DFT results

In2SeS [P-6m2], +2% (0001) biaxial strain, out-of-plane dimension fixed
functional: r2SCAN+rVV10
hole effective mass (harmonic mean over directions): 0.232 m_0
total energy per atom referenced to zero strain: 6.729 meV per atom
direction-averaged in-plane stress σip (positive for tension): 1.904 GPa

Ru2Co2Cu3Al7 [P4mm]
functional: DFT-PBE
V/N: 13.0 A^3/atom

Pt
functional: DFT-PBEsol
remark: doubtful
bulk modulus: 293 GPa
lab value: bulk modulus = 279 GPa

Ba2La2MnO6 [I4/mmm]
functional: DFT-PBE
magnetization M: 0.36 μB per atom

Mg3Zn5Te8 [Pm]
functional: DFT (r2SCAN)
V/N: 30.4 A^3/atom

KCl
functional: DFT-PBEsol
calculated band gap: 5.09 eV
lab value: band gap = 8.5 eV (NaCl structure, approximate value)

CrFe2Co [I4/mmm]
functional: MACE-MPA-0 (machine-learned potential)
V/N: 11.1 A^3/atom

C14 Laves phase MgZn2
functional: DFT-PBEsol
remark: doubtful
average DOS within approximately ±0.4 eV of the Fermi level: 0.278 states/eV per atom

HfSnS4 [I4_1/a]
functional: DFT (r2SCAN)
remark: doubtful: it includes the strain energy of another functional's geometry
E − E(R-3m): -249.3 meV per atom

Cu3TaAs2I2 [Cmm2], +1.5% (010) biaxial strain, out-of-plane dimension fixed
functional: DFT-PBEsol
hole effective mass (harmonic mean over directions): 0.430 m_0
total energy per atom referenced to zero strain: 2.684 meV per atom
direction-averaged in-plane stress σip (positive for tension): 1.252 GPa

hcp Ni [P63/mmc], -2.4% biaxial strain in the (11-20) plane, other dimensions held
functional: CHGNet 0.3.0 (machine-learned potential)
total energy per atom referenced to zero strain: 22.54 meV per atom
direction-averaged in-plane stress σip (positive for tension): -14.33 GPa

Tl2ClI [Amm2], -3% uniaxial strain parallel to [100]
functional: DFT-PBEsol
V/N: 33.7 A^3/atom

Bi4Sb2Te9, free-standing 2D crystal, biaxial in-plane strain ε = +0.5%
functional: DFT-PBEsol
conduction band minimum below the vacuum level: 4.47 eV

Hf3TiO8 [I-42m], -2.4% uniaxial strain parallel to [110]
functional: DFT (r2SCAN)
V/N: 10.8 A^3/atom

Al3GaN4 [Pm-3m]
functional: GW (G₀W₀@PBE)
calculated band gap: 3.33 eV
lab value: Al0.75Ga0.25N (alloy, wurtzite, P63mc): band gap = 5.25 eV (film, 300 K, deep-UV photoluminescence)

rock-salt SrS [Fm-3m], +2% uniaxial strain along [001]
functional: WC
V/N: 27.2 A^3/atom
lab value: unstrained SrS (Fm-3m): volume = 27.27 Å³/atom (diffraction)

Mn2CuCoGe2 [P-6m2]
functional: DFT-PBEsol
magnetization M: 0.99 μB per atom

WRu2Al [Fm-3m], same cell size and shape as WFe2Al
functional: DFT-PBE
average DOS within approximately ±0.2 eV of the Fermi level: 0.796 states/eV per atom
mean Fermi velocity ⟨vF⟩: 3.063 10⁵ m/s

CdZnSeTe [P3m1]
functional: Stillinger-Weber (force field)
min. optical phonon freq. at Γ (imag. as negative): 69.01 1/cm

AlBN2 [C2/m], at 4.5 GPa
functional: HSE06@PBE
calculated smallest direct gap: 4.056 eV

ScGaO3 [C2/m]
functional: MACE-MPA-0 (machine-learned potential)
remark: without LO-TO splitting
ω_max(Γ): 670 1/cm

Ba2MnB6O12 [R-3]
functional: PBE+U
cell length a: 7.171 angstrom
lattice constant c: 17.39 angstrom
lab value: a = 7.11, c = 16.949 Å (diffraction structure determination)

RbI, free-standing 2D crystal
functional: DFT (LDA)
conduction band minimum below the vacuum level: 1.32 eV

La2Ag2Mn3O10 [I4/mmm]
functional: DFT (r2SCAN)
magnetization M: 0.53 μB per atom